Simulation summary

Within GGA-PBE, HfTi4N5 in C2/m, #12 (remark: doubtful: it includes the strain energy of another functional's geometry) is found to have a ΔE_f of -1.8 eV/atom. AlB5As6 in P-6m2 was studied in PBE+D3(BJ), where its ΔE_f equals 0.7 eV/atom. Cs2Zn3N2Se in P6/mmm, #191 was studied in LDA (remark: doubtful: it includes the strain energy of another functional's geometry), where its ΔE_f equals -0.2 eV/atom. Zr6Mn8Ni8Ge7 in Fm-3m, #225 was studied in GGA-PBE, where its ΔE_f equals -0.4 eV/atom. CdSbTe3 in C2/m, #12 was studied in optB88-vdW, where its ΔE_f equals 0.0 eV/atom. Sc2O2Se in I4/mmm, #139 was studied in GGA-PBEsol, where its ΔE_f equals -3.0 eV/atom. Within PET-OMAD-S (machine-learned potential), WZr2SnS8 in C2/m, #12 is found to have a ΔE_f of -1.0 eV/atom. Within RPBE, LaCd2Ge2 in P-3m1, #164 (remark: doubtful: it includes the strain energy of another functional's geometry) is found to have a ΔE_f of -0.3 eV/atom. Within PET-OMat-S (machine-learned potential), Pb2Zn2S3Te in P3m1, #156 is found to have a ΔE_f of -0.5 eV/atom. TiVO4 in Pnc2, #30 was studied in GGA-PBEsol, where its ΔE_f equals -2.8 eV/atom. Within r²SCAN, Pb2ZrHfO6 in P4mm, #99 (remark: doubtful: it includes the strain energy of another functional's geometry) is found to have a ΔE_f of -2.8 eV/atom. Al2SeS in P-6m2, #187 was studied in LDA, where its ΔE_f equals -0.8 eV/atom. beta-Si3N4 in P63/m was studied in PBE+D3(BJ) (remark: doubtful: it includes the strain energy of another functional's geometry), where its ΔE_f equals -1.1 eV/atom. In the lab, it shows a formation enthalpy of -828 kJ/mol, or -1.226 eV/atom (powder, 298.15 K, fluorine combustion calorimetry). Within LDA, Ge2ScGaTe5 in P3m1, #156 is found to have a ΔE_f of -0.4 eV/atom. GaAl2P2As in Imm2 was studied in MACE-MPA-0 (machine-learned potential), where its ΔE_f equals -0.5 eV/atom. InB2N2P in P3m1 was studied in MACE-MPA-0 (machine-learned potential) (remark: doubtful: it relaxed to a cell whose proportions differ from the given one's by over 8%), where its ΔE_f equals 0.0 eV/atom.